- orthorhombic NiGe, -1% (001) biaxial strain: WC volume 13 Å³/atom; vs experiment: unstrained NiGe (Pnma): volume 13.40 Å³/atom (diffraction)
- cubic intermetallic InZrCu<sub>4</sub> [#216]: r²SCAN calculated band gap 0.0 eV